Calculated properties

We ran LDA on Ba2AuO2I (R-3m) and found that its bulk modulus is 51 GPa.
When PdMn2Ti3 (No. 123) is calculated with MACE-MPA-0 (machine-learned potential), the bulk modulus is 157 GPa.
When SrCuO2 (P4/mmm) (on the lattice of SrAgO2) is calculated with PBEsol, the bulk modulus is 64 GPa.
We ran MACE-MPA-0 (machine-learned potential) on Ag7Mo (No. 139) (remark: not the ground state) and found that its bulk modulus is 89 GPa.
When SnHf2Se6 (No. 162) is calculated with PET-OMat-S+D3(BJ) (machine-learned potential), the bulk modulus is 38 GPa.
We ran PBEsol on SrRuO3 (SRO) (No. 11) and found that its bulk modulus is 141 GPa. Experimentally, SrRuO3 (Pnma) has a bulk modulus of 171.7 GPa (polycrystal, 97% dense, ultrasonic pulse-echo).
When Pd2Co7 (No. 189) is calculated with PET-OMat-S (machine-learned potential), the bulk modulus is 167 GPa.
When NiCo3Ta2Si4 (No. 21) is calculated with PBEsol, the bulk modulus is 228 GPa.
When Ru6TaHf2Sc3 (No. 65) is calculated with SevenNet-l3i5 (machine-learned potential), the bulk modulus is 191 GPa.
We ran PBEsol on Mn6C (No. 162) and found that its bulk modulus is 310 GPa.
When delta-Al3Pd2 is calculated with PBEsol, the bulk modulus is 140 GPa.
When AuNaSe (No. 67) is calculated with r²SCAN, the bulk modulus is 26 GPa.